First-principles data

Calculations on Ruddlesden–Popper Li2SrNb2O7 (I4/mmm) with DFT (PBEsol) yield a calculated band gap of 1.56 eV.

With DFT (PBEsol), we obtain for KGeSb (P63mc) a calculated band gap of 0.23 eV.

With MS2, we obtain for CsCl-type MgLi a calculated band gap of 0.00 eV.

With DFT (PBEsol), we obtain for ZrSnSe2S2 (Cmmm) (superlattice with 1/1 periodicity) a calculated band gap of 0.00 eV.

With DFT (PBE), we obtain for CuCo2Ge2 (Pmma) a calculated band gap of 0.00 eV.

Experiment gives AlN (F-43m) a band gap of 5.4 eV (zincblende, 298 K). Calculations on AlN (F-43m) with GW (G₀W₀@PBE) yield a calculated band gap of 4.72 eV.

Calculations on InGaAl2P4 (Pm) (2 + 2 superlattice) with rev-vdW-DF2 yield a calculated band gap of 1.33 eV.

Calculations on a 2D form of MoTe2 (2L, parallel orientation, Te eclipsing Te) with GLLB-SC yield a calculated band gap of 1.52 eV.

Calculations on AuAgIn2 (Pmma) with LAK yield a calculated band gap of 0.00 eV.

Calculations on a 2D form of PtSSe (double layer, interlayer rotation 180°, S at the Pt top site) with DFT (r2SCAN) yield a calculated band gap of 0.84 eV.

Calculations on Li2F (P-3m1) with PW91 yield a calculated band gap of 0.00 eV.

Calculations on AgAuCuIn (Pmm2) (superlattice with 1/1 periodicity) with DFT (LDA) yield a calculated band gap of 0.00 eV.

Calculations on Y2TaNbO8 (P2) (superlattice with 1/1 periodicity) with DFT (PBE) yield a calculated band gap of 3.61 eV.

With DFT (PBEsol), we obtain for SnGeSeS (Pm) (3 + 3 superlattice) (remark: doubtful: the gap is so narrow that the bands may be crossed or inverted) a calculated band gap of 0.12 eV.

Calculations on a 2D form of SnBiSbTe4 with DFT (PBEsol) yield a calculated band gap of 0.65 eV.

Calculations on CdMgSSe (P3m1) with DFT (LDA) yield a calculated band gap of 1.47 eV.

Calculations on MnSSe (P2/m) with rev-vdW-DF2 yield a calculated band gap of 0.00 eV.

Calculations on Cd2ZnHgS2Se2 (R3m) (superlattice with 1/1 periodicity) with PBEsol0 yield a calculated band gap of 1.46 eV.

With DFT (LDA), we obtain for a 2D form of GeBi2SeTe3 (bilayer, parallel stacking, Se over Te) a calculated band gap of 0.00 eV.

Experiment gives CsCdBr3 (P63/mmc) an optical gap of 4.1 eV (experimental value quoted from earlier work). With HSE06@PBE, we obtain for cubic perovskite CsCdBr3 (Pm-3m) a calculated band gap of 1.75 eV.

With GW (G₀W₀@PBE), we obtain for InSc2AlO6 (R3) a calculated band gap of 5.69 eV.

With DFT (PBE), we obtain for Cd3ZnTeSSe2 (Pm) (superlattice with 1/1 periodicity) (remark: doubtful: the cells may differ in a second way, such as a distortion that only some of them made, so their differences needn't come from the stated change) a calculated band gap of 0.80 eV.

With DFT (r2SCAN), we obtain for Li2Cu2TiS4 (I-42m) (superlattice with 1/1 periodicity) a calculated band gap of 1.65 eV.

Calculations on a 2D form of Bi2Se2Te (2L, θ = 180°, Se atop Se) with HSE06@PBE yield a calculated band gap of 1.47 eV.